With HSE, we obtain for antifluorite Be2C (-0.8% axial strain in the [111] direction) a theoretical band gap of 1.91 eV.

Calculations on rutile ZnF2 in P42/mnm with GGA-PBEsol yield a lowest optical phonon at the zone centre (negative if imaginary) of 56.39 cm⁻¹, a mean lattice thermal conductivity at 300 K of 7.503 W/(m K), a lattice thermal conductivity across the c axis at 300 K of 6.614 W/(m K), a lattice thermal conductivity along the c axis at 300 K of 9.279 W/(m K) and a mean lattice thermal conductivity at 300 K with a single isotope of each element of 7.577 W/(m K).

With PET-OMat-S (machine-learned potential), we obtain for trigonal Ti2NbCN2 in P3m1 a formation energy of -1.30 eV per atom.

With MACE-MPA-0 (machine-learned potential), we obtain for AlNiBN in P4/nmm a formation energy of -0.35 eV per atom.

As measured, NbC (Fm-3m) has a zone-centre TO phonon of 17 THz (zone-centre optical mode, TO and LO not distinguished). Calculations on hexagonal NbC in P-6m2 with optB88-vdW (remark: without LO-TO splitting) yield a highest zone-center phonon frequency of 477 cm⁻¹.

Calculations on Ta2VN3 in P-6m2 with PET-MAD-S 1.6 (machine-learned potential) yield a formation energy of -1.34 eV per atom.

With DFT-LDA, we obtain for Heusler HfCu2Al an elastic constant C44 of 79.30 GPa, a Poisson's ratio (Hill average) of 0.341, a longitudinal speed of sound in a polycrystal of 4.924 km/s, a transverse speed of sound in a polycrystal of 2.422 km/s and an elastic Debye temperature of 336.2 K.

When CuGaS2 (I-42d) is measured, the band gap is 2.43 eV (chalcopyrite). Calculations on chalcopyrite CuGaS2 with PW91 yield a theoretical smallest direct gap of 0.842 eV.